Q: What does rev-vdW-DF2 give for Ge₂InGaSe₅ [P3m1, #156]?
A: The ΔEf is -0.36 eV/atom.

Q: What does DFT-PBE give for In₂Mn₂N₃Cl₃ [P-6m2, #187]?
A: The ΔEf is -0.04 eV/atom.

Task: estimate the DFT-PBEsol result for Mg₄CuSe₅ [I4/mmm, #139].
Answer: ΔEf -0.98 eV/atom

As measured, K3Sb (P63/mmc) has a formation enthalpy of -180 kJ/mol, or -0.47 eV/atom (298 K, thermochemical tables).
Task: estimate the DFT-PBEsol result for K₃Sb [P6₃/mmc, #194] (remark: doubtful: it includes the strain energy of another functional's geometry).
Answer: ΔEf -0.41 eV/atom

Q: What does DFT-PBE give for Ni₂PBr [P-4m2, #115]?
A: The ΔEf is -0.10 eV/atom.

Measurements on CuBr (F-43m) find a formation enthalpy of -104.6 kJ/mol (sphalerite).
Task: estimate the DFT (LDA) result for γ-CuBr [F-43m, #216] (sphalerite-type input structure).
Answer: ΔEf -0.43 eV/atom

Q: What does AM05 give for PNbSe₄ [Cmmm, #65]?
A: The ΔEf is -0.18 eV/atom.

Q: What does DFT-PBE give for Au₂CdSiSe₄ [I-4, #82] (remark: doubtful: it includes the strain energy of another functional's geometry)?
A: The ΔEf is -0.22 eV/atom.